Simulation summary

VMoN (I4_1md, #109)
functional: MACE-MPA-0 (machine-learned potential)
V/N: 11 Å³ per atom

Ca2PI (R-3m, #166), biaxially strained by -0.8% in the (11-20) plane
functional: PET-OMat-S+D3(BJ) (machine-learned potential)
V/N: 28 Å³ per atom
measured: unstrained Ca2PI (R-3m): volume = 29.75 Å³/atom (diffraction)

YAlN2 (P3m1, #156), biaxially strained by +3% in the (0001) plane
functional: GGA-PBEsol
V/N: 14 Å³ per atom

ordered Ta0.5Nb0.5 (Pm-3m, #221)
functional: PW91
V/N: 18 Å³ per atom

NaInSe2 (R-3m, #166)
functional: SevenNet-l3i5 (machine-learned potential)
V/N: 25 Å³ per atom
measured: volume = 23.79 Å³/atom (diffraction)

wurtzite BP (P63mc), -1% biaxial strain in the (0001) plane
functional: PET-OMAD-S (machine-learned potential)
V/N: 11 Å³ per atom
measured: unstrained BP (F-43m): volume = 11.68 Å³/atom (diffraction)

AlTaCN (P3m1, #156)
functional: GGA-PBEsol
V/N: 12 Å³ per atom

Ta2NbB6 (R-3m)
functional: GGA-PBE
V/N: 9 Å³ per atom

L12 ScIn3
functional: DFT-LDA
V/N: 21 Å³ per atom
measured: volume = 22.18 Å³/atom (diffraction)

fcc Ir, +1.2% axial strain in the [001] direction
functional: MEAM (force field)
V/N: 14 Å³ per atom
measured: unstrained Ir (Fm-3m): volume = 14.15 Å³/atom (diffraction)

CdAs2 (I4_122, #98)
functional: GGA-PBE
V/N: 27 Å³ per atom

Ga3N2P (Imm2, #44)
functional: r²SCAN
V/N: 14 Å³ per atom

ZB InP, pressurized to 4 GPa
functional: PET-OMAD-S (machine-learned potential)
V/N: 24 Å³ per atom
measured: InP (F-43m) at ambient pressure: volume = 25.03 Å³/atom (diffraction)

hcp Zn, biaxially strained by +1.5% in the (11-20) plane
functional: DFT-LDA
V/N: 14 Å³ per atom
measured: unstrained Zn (P63/mmc): volume = 15.21 Å³/atom (diffraction)

CaGa4 (Fmmm, #69)
functional: PET-OMAD-S (machine-learned potential)
V/N: 20 Å³ per atom

nickeline (NiAs), pressurized to 2 GPa
functional: PET-OMAD-S (machine-learned potential)
V/N: 14 Å³ per atom
measured: NiAs (P63/mmc) at ambient pressure: volume = 14.07 Å³/atom (diffraction)

antifluorite Li2S
functional: GGA-PBEsol
V/N: 15 Å³ per atom
measured: volume = 15.62 Å³/atom (diffraction)

rock-salt TiC
functional: GGA-PBE
V/N: 10 Å³ per atom
measured: volume = 10.13 Å³/atom (diffraction)

In2GaAlN4 (P-42m, #111)
functional: DFT-LDA
V/N: 13 Å³ per atom

Zr2VCN2 (I4mm, #107)
functional: PET-OMAD-S (machine-learned potential)
V/N: 11 Å³ per atom

Li (Im-3m), -1.5% biaxial strain in the (111) plane
functional: MEAM (force field)
V/N: 22 Å³ per atom
measured: unstrained Li (Im-3m): volume = 21.61 Å³/atom (293 K, diffraction)

VW3 (Fm-3m, #225)
functional: GGA-PBEsol
V/N: 15 Å³ per atom

ordered Na0.5Li1.5O (Pn-3m, #224)
functional: GGA-PBE
V/N: 10 Å³ per atom

CsCl-type OsSi
functional: GGA-PBEsol
V/N: 13 Å³ per atom
measured: OsSi (P213): volume = 13.22 Å³/atom (diffraction)

Ga2AlSb3 (I-4m2)
functional: GGA-PBEsol
V/N: 29 Å³ per atom

L12 Pd3Pt (Pm-3m)
functional: EAM (force field)
V/N: 15 Å³ per atom

Ru3Rh (P-6m2, #187)
functional: MACE-MPA-0 (machine-learned potential)
V/N: 14 Å³ per atom

HgTe (F-43m, #216)
functional: GGA-PBEsol
V/N: 35 Å³ per atom
measured: volume = 33.50 Å³/atom (diffraction)

InAlP2 (P-4m2), +2.4% biaxial strain in the (100) plane
functional: GGA-PBEsol
V/N: 23 Å³ per atom

perovskite Ti3AlC, biaxially strained by -1.5% in the (001) plane
functional: r2SCAN+rVV10
V/N: 14 Å³ per atom

B2 TiRu
functional: PBE+SOC
V/N: 15 Å³ per atom
measured: volume = 14.47 Å³/atom (diffraction)

NaAgBr2 (P4/mmm)
functional: r2SCAN+D3(BJ)
V/N: 24 Å³ per atom